According to HSE06+D3, NaYTe4O10 (space group P42/nbc) has a lattice constant a of 8.849 Å and a lattice constant c of 13.269 Å. When NaYTe4O10 (P42/nbc) is measured, a = 8.934, c = 13.485 Å (298 K, diffraction). According to r2SCAN meta-GGA, Rb4GeP4Se12 (space group Pca21) has a lattice constant a of 14.485 Å, a lattice constant b of 7.455 Å and a lattice constant c of 24.608 Å. Measurements on Rb4GeP4Se12 (Pca21) find a = 14.188, b = 7.357, c = 24.291 Å (293 K, diffraction, on the paper's own axes). At the HSE06+D3 level, La3LuSe6 (space group Pnnm) shows a lattice constant a of 14.472 Å, a lattice constant b of 17.395 Å and a lattice constant c of 4.113 Å. In experiments on La3LuSe6 (Pnnm), a = 14.62, b = 17.574, c = 4.154 Å (single crystal, 193 K, single-crystal X-ray diffraction, on the paper's own axes). According to r2SCAN meta-GGA, tetragonal Nb5Ge3 has a lattice constant a of 10.188 Å and a lattice constant c of 5.138 Å. Experiment gives Nb5Ge3 (I4/mcm) a = 10.14, c = 5.15 Å (W5Si3 type). At the PBE+U level, DyNiSb (space group F-43m) shows a lattice constant a of 6.374 Å. Experiment gives it a = 6.298 Å (powder). At the SCAN level, Cr2(SO4)3 (space group R-3) shows a lattice constant a of 8.114 Å and a lattice constant c of 21.997 Å. When it is measured, a = 8.132, c = 21.943 Å (hexagonal). At the vdW-DF3-opt2 level, perovskite KZnF3 (space group Pm-3m) shows a lattice constant a of 4.067 Å. Experiment gives KZnF3 (Pm-3m) a = 4.056 Å (cubic perovskite). According to RPBE, Ti4AlN3 (space group P63/mmc) has a lattice constant a of 3.012 Å and a lattice constant c of 23.630 Å. Experimentally, it has a = 2.988 Å (hexagonal). According to vdW-DF2, NiCeC2 (space group Amm2) has a lattice constant a of 3.975 Å, a lattice constant b of 4.628 Å and a lattice constant c of 6.302 Å. In experiments on it, a = 3.876, b = 4.548, c = 6.161 Å (orthorhombic NiCeC2 type, 300 K, neutron powder diffraction, on the paper's own axes). According to revPBE+D3, wurtzite cadmium sulfide (space group P63mc) has a lattice constant a of 4.131 Å and a lattice constant c of 6.729 Å. Experiment gives it a = 4.136, c = 6.714 Å. According to rev-vdW-DF2, KSb (space group P21/c) has a lattice constant a of 7.168 Å, a lattice constant b of 6.966 Å, a lattice constant c of 13.371 Å and a cell angle β of 115.14 degrees. In the lab, it shows a = 7.156, b = 6.917, c = 13.355 Å (diffraction, on the paper's own axes). According to r²SCAN0, body-centered cubic molybdenum has a lattice constant a of 3.135 Å. In the lab, Mo (Im-3m) shows a = 3.147 Å (bcc, 298 K).